Calculated properties

DFT (r2SCAN) gives strontium orthostannate [Cmce] a volume per atom of 14.9 Å3/atom.

DFT (r2SCAN) predicts that BaSi2B2O8 [P321] has a volume per atom of 12.1 Å3/atom. In experiments on BaSi2B2O8 (Pnma), the volume is 11.57 Å³/atom (diffraction).

DFT (r2SCAN) gives TaMoB4 [P6/mmm] a volume per atom of 8.9 Å3/atom.

r2SCAN+rVV10 predicts that Cd2CSe2Br4 [P2/m] has a volume per atom of 29.9 Å3/atom.

r2SCAN+rVV10 predicts that ScAlCl6 [R3] has a volume per atom of 23.8 Å3/atom.

r2SCAN+U gives KLiNiF6 [F-43m] a volume per atom of 12.7 Å3/atom.

DFT (r2SCAN) gives TiSiTe [P4/nmm] a volume per atom of 20.9 Å3/atom.

DFT (r2SCAN) gives Ba2BiTaO6 [R-3] a volume per atom of 15.8 Å3/atom.